Calculated properties

We ran PBEsol on hexagonal LiAuC2 (space group P-6m2, hexagonal) and found that its lowest optical-branch frequency at the BZ center (negative for an imaginary mode) is 132.9 cm-1, its mean electronic dielectric constant ε∞ is 6.088 and its polarization-averaged long-wavelength refractive index is 2.467.

When monoclinic PbSi5 (space group C2/m, monoclinic) is calculated with MACE-MPA-0 (machine-learned potential), the lowest optical-branch frequency at the BZ center (negative for an imaginary mode) is 41.70 cm-1.

We ran PET-OMat-S (machine-learned potential) on tetragonal CsCd4P3 (space group P4/mmm, tetragonal) and found that its lowest optical-branch frequency at the BZ center (negative for an imaginary mode) is 29.88 cm-1.

We ran LDA on Li2HfBr6 (space group P-31m) and found that its lowest optical-branch frequency at the BZ center (negative for an imaginary mode) is 62.04 cm-1.

In experiments on unstrained Sr2TiO4 (I4/mmm), the electronic permittivity is 4.5 (powder, infrared reflectivity fit). When Ruddlesden-Popper Sr2TiO4 (space group I4/mmm) (+3.6% shear strain between [110] and [001]) is calculated with r2SCAN, the lowest optical-branch frequency at the BZ center (negative for an imaginary mode) is 117.2 cm-1, the mean electronic dielectric constant ε∞ is 4.554 and the polarization-averaged long-wavelength refractive index is 2.134.

When trigonal TaV3Ge2C2 (space group P3m1, trigonal) is calculated with PBEsol, the lowest optical-branch frequency at the BZ center (negative for an imaginary mode) is 97.38 cm-1, the phonon contribution to the basal-plane electrical resistivity at 300 K is 21.26 μΩ-cm, the phonon-induced electrical resistivity in the c direction at 300 K is 39.80 μΩ-cm, the electron-phonon coupling parameter is 0.417 and the average distance an electron travels between collisions at 300 K is 5.190 nm.

When Ruddlesden–Popper Cs3Cd2Cl7 is calculated with r2SCAN, the lowest optical-branch frequency at the BZ center (negative for an imaginary mode) is 28.38 cm-1, the mean electronic dielectric constant ε∞ is 2.902, the polarization-averaged long-wavelength refractive index is 1.704 and the birefringence n∥ − n⊥ relative to the optic axis is -0.020.

We ran HSE06 on rhombohedral InGa2BN4 (space group R3m, rhombohedral) and found that its lowest optical-branch frequency at the BZ center (negative for an imaginary mode) is 67.55 cm-1.